Compound & Space group & System & Method & Cell volume per atom [Å³/atom] & experiment \\
\hline
BaRuAs & P4/nmm & -1% biaxial strain in the (001) plane & HSE06 & 28.5 & - \\
SiSn & I2$_1$3 & - & rev-vdW-DF2 & 24.0 & - \\
Ga4N3As & P3m1 & -1.5% uniaxial strain along [1-100] & PET-MAD-S 1.6 (machine-learned potential) & 13.6 & - \\
Al$_3$Rh$_2$Ta & P4/mmm & - & r²SCAN & 14.3 & - \\
NbTe$_2$ & R3m & - & r²SCAN+D3(BJ) & 26.9 & NbTe2 (C2/m): volume = 26.20 Å³/atom (diffraction) \\
Cu$_2$MgS$_4$Sb & I-42m & - & HSE06 & 21.5 & - \\
InNiScZn & F-43m & - & TPSS & 16.1 & - \\
RbK2NaI4 & P2/m & - & r²SCAN & 43.6 & - \\
Co$_2$In$_3$Mn & Cmmm & - & PBEsol & 17.4 & - \\
Ir$_3$Mg & Imm2 & - & PBEsol & 14.2 & - \\
Ag2CuSbSe4 & I-42m & - & r²SCAN+D4 & 25.4 & - \\
AlN & Fm-3m & -3% biaxial strain in the (110) plane & PET-OMAD-S+D3(BJ) (machine-learned potential) & 7.7 & unstrained AlN (P63mc): volume = 10.43 Å³/atom (diffraction) \\